Simulation summary

compound  symmetry  case  theory  result  measured
brucite-type H<sub>2</sub>NiO<sub>2</sub>  -  -  DFT (LDA)  maximum spin magnetic moment on a single atom 1.556 μ_B  ordered moment 2 μB (beta, brucite type, powder, for Ni, neutron diffraction)
monoclinic ordered Cd<sub>0.2</sub>Zn<sub>0.8</sub>Se  No. 8  S-on-Se substitution (site 5 of 5), sublattice concentration 1/15  hybrid DFT (HSE06)  calculated largest gap near E<sub>F</sub> 2.143 eV; calculated energy of the lowest unoccupied state relative to the highest occupied state 2.143 eV  Cd0.2Zn0.8Se (alloy, zincblende, F-43m): band gap 2.37 eV (film, 300 K, spectroscopic ellipsometry)